Formula & Space group & Case & Theory & Remark & Result & experimental value \\
\hline
Ba$_3$Zn$_3$AsP$_2$H$_3$ & R3 & - & BLYP & - & cell volume per atom 21.6 Å^3/atom & - \\
thallium(I) hexafluorophosphate & R-3m & under biaxial strain of +0.8% in the (0001) plane & optB88-vdW & - & calculated energy band gap 5.90 eV & - \\
calcium beryllium zinc sulfide (CaBeZn$_2$S$_4$) & P3m1 & - & r²SCAN & without LO-TO splitting & highest-frequency Γ mode without LO–TO splitting 594 1/cm & - \\
Pb$_2$TeCl$_2$ & P-3m1 & - & TASK & - & conduction-band effective mass 0.32 m0 & - \\
potassium rhodium selenide (KRhSe$_2$) & R3m & under biaxial strain of +3% in the (0001) plane, other dimensions fixed & HSE06 & without LO-TO splitting & highest-frequency Γ mode without LO–TO splitting 241 1/cm & - \\
laughing gas & Pnma & pressurized to 2 GPa & GW (G0W0@PBEsol) & - & calculated minimum direct energy gap 10.18 eV & - \\
ScGeSe$_3$ & R-3 & - & LDA & - & max. Γ phonon freq. (computed cell) 323.0 1/cm & - \\
Co2HfGa & P4/mmm & - & RPA@PBEsol & doubtful: it includes the strain energy of another functional's geometry & enthalpy of mixing ΔH$_{mix}$ from the Pm-3m end members CoGa and CoHf -66.78 meV/atom & - \\
Y2Ni4Si2AsP & Amm2 & - & HSE06 & - & enthalpy of formation -1.00 eV atom⁻¹ & - \\
Sn$_2$GeSi & Cm & - & LDA & - & enthalpy of formation 0.16 eV atom⁻¹ & - \\
Pt2AgIn & P4/mmm & - & WC & - & calculated energy band gap 0.00 eV & - \\
AgCu$_5$ intermetallic & R32 & - & HSE12s+SOC & - & calculated energy band gap 0.00 eV & - \\
LaCuO3 & R-3c & -1.5% biaxial strain in the (10-10) plane & LDA & - & density of states N(E) averaged over approximately E$_F$ ± 0.2 eV 0.272 states/eV per atom; energy relative to the unstrained structure 4.073 meV/atom; mean in-plane normal stress in the tension-positive convention -4.178 GPa & - \\
Ga$_3$BAs$_4$ & P-4m2 & - & r²SCAN0 & - & calculated minimum direct energy gap 2.090 eV & - \\
lanthanum manganese zinc nitride (La$_6$MnZnN$_2$) & I4/mmm & - & PBEsol+DMFT & - & maximum dynamically screened moment of a d shell in the paramagnetic state 3.687 μ_B; largest instantaneous d-shell magnetic moment 3.790 μ_B & - \\
wulfenite (lead(II) molybdate) & - & - & PET-MAD-S 1.6 (machine-learned potential) & - & cell volume per atom 14.9 Å^3/atom & volume = 14.88 Å³/atom (diffraction) \\
rubidium gold hafnium sulfide (Rb$_2$Au$_2$HfS$_4$) & C222 & - & AM05 & doubtful: it includes the strain energy of another functional's geometry & enthalpy of formation -0.92 eV atom⁻¹ & - \\
BeLi$_2$SiTe$_4$ & I-4 & - & TASK & - & calculated energy band gap 2.43 eV & - \\
hafnium tantalum nitride (Hf$_3$TaN$_4$) & Pmm2 & uniaxial [100] strain of +0.75% & TASK & - & density of states N(E) averaged over approximately E$_F$ ± 0.2 eV 0.290 states/eV per atom & - \\
HgAg$_2$SiS$_4$ & I-42m & - & PET-OMAD-S (machine-learned potential) & - & elastic tensor component C$_{44}$ 23.48 GPa; Poisson's ratio ν$_H$ in the Hill approximation 0.368; aggregate compressional wave velocity V$_P$ 4.060 km s⁻¹; transverse elastic wave velocity in the polycrystal 1.853 km s⁻¹; θ$_D$ from elastic constants 223.0 K & - \\
rubidium potassium gold arsenide (RbKAuAs) & P2$_1$/m & - & r²SCAN & doubtful & hole eff. mass (directional harmonic avg.) 1.780 m0 & - \\
CuYSn intermetallic & P6$_3$mc & - & HSE06 & - & enthalpy of formation -0.73 eV atom⁻¹ & - \\
In4Al2AsSb5 & P3m1 & -2% biaxial strain in the (0001) plane & HSE06 & - & calculated energy band gap 0.32 eV & - \\
Cs$_2$FCl & R-3m & - & HSE06+BSE & - & lowest direct exciton binding energy 0.980 eV; first bright exciton energy E$_X$ 5.367 eV; BSE refractive index at 589 nm 1.673 & - \\
In2AlPSb2 & I-4m2 & - & LDA & doubtful: it includes the strain energy of another functional's geometry & enthalpy of formation -0.12 eV atom⁻¹ & - \\
zirconium rhodium arsenide (ZrRhAs) & F-43m & - & GGA-PBEsol & - & lowest zone-centre optic mode frequency (negative when imaginary) 195.4 1/cm; mean clamped-ion dielectric constant 16.80; directionally averaged lattice thermal conductivity κ$_L$ at 300 K 22.92 W/mK; directionally averaged lattice thermal conductivity at 300 K without isotope scattering 23.48 W/mK; direction-averaged n(0) 4.098; double refraction (n$_e$ − n$_o$) 0.000 & - \\
potassium zirconium tungsten oxide (K$_2$ZrWO$_6$) & Fm-3m & - & GGA-PBEsol & - & Voigt–Reuss–Hill shear modulus 108.6 GPa; modulus of elasticity (Hill average) 271.0 GPa; elastic tensor component C$_{11}$ 392.0 GPa; elastic tensor component C$_{12}$ 73.17 GPa; elastic tensor component C$_{44}$ 83.57 GPa & - \\
yttrium bismuth oxide (Y$_2$BiO$_2$) & I4/mmm & uniaxial [100] strain of +1.5% & HISS & - & density of states N(E) averaged over approximately E$_F$ ± 0.2 eV 0.098 states/eV per atom; uniaxial stress (tension positive) 1.461 GPa & - \\
HfTiNbZn intermetallic & P4mm & - & vdW-DF3-opt1 & - & enthalpy of formation -0.10 eV atom⁻¹ & - \\
HgZn4SeTe4 & R3m & - & AM05 & doubtful: it includes the strain energy of another functional's geometry & enthalpy of formation -0.38 eV atom⁻¹ & - \\
Na$_6$H$_4$IBr & C2/m & - & GGA-PBEsol & - & bulk modulus B 19 GPa & - \\
YAlSn intermetallic & P-6m2 & - & HSE06 & - & cell volume per atom 23.7 Å^3/atom & - \\